- brucite MDH (P-3m1): PBE0 isotropic shear modulus 35.8 GPa, polycrystalline Young's modulus E 84.8 GPa, ν_iso 0.184, single-crystal elastic constant C11 163 GPa, single-crystal elastic constant C12 46.8 GPa, single-crystal elastic constant C13 8.6 GPa [measured: shear modulus = 35.8 GPa (Brillouin elastic constants), C11 = 156.7 GPa (brucite, trigonal, single crystal, 300 K, Brillouin scattering), C12 = 44.4 GPa (brucite (CdI2-type, trigonal), single crystal, 300 K, Brillouin spectroscopy), C13 = 12 GPa (brucite, trigonal, single crystal, 300 K, Brillouin scattering)]
- tetragonal potassium azide: r²SCAN+D4 low-frequency dielectric constant 5.1 [measured: static permittivity = 6.9]
- Na2Zn3(SeO3)4 (C2/c): PBE volume per atom 15.3 A^3/atom [measured: volume = 14.16 Å³/atom (293 K, diffraction)]
- cubic GGG (Gd3Ga5O12) (Ia-3d): PBE0 E_form -2.64 eV atom⁻¹
- orthorhombic Na2ZnSn2S6 (Fdd2): rVV10 E_form -0.74 eV atom⁻¹
- stibnite (diantimony trisulfide): r²SCAN0 isotropic shear modulus 12.9 GPa, polycrystalline Young's modulus E 32.0 GPa, ν_iso 0.239, single-crystal elastic constant C11 19.5 GPa, single-crystal elastic constant C12 11.6 GPa, single-crystal elastic constant C13 7.7 GPa
- orthorhombic calcium dichloride (Pnnm): PBEsol E_form -2.46 eV atom⁻¹ [measured: formation enthalpy = -795.4 kJ/mol (quoted from a thermochemical compilation)]
- tetragonal thallium gallium ditelluride (TlGaTe2) (I4/mcm): r²SCANh Debye temperature 152 K [measured: Debye temperature = 155 K (TlSe type)]
- perovskite samarium orthochromite: rVV10 (remark: in its own antiferromagnetic order; 4f moments left out) total magnetic moment per atom 0.00 μB/atom
- CdI2-type magnesium diiodide: r²SCAN+D4 E_form -1.24 eV atom⁻¹ [measured: formation enthalpy = -364 kJ/mol (298 K)]
- rhombohedral cesium tribromogermanate: r²SCAN0 computed minimum direct band gap 2.97 eV
- yttrium hypocarbide electride: r²SCAN+D3 volume per atom 22.8 A^3/atom [measured: volume = 22.71 Å³/atom (diffraction)]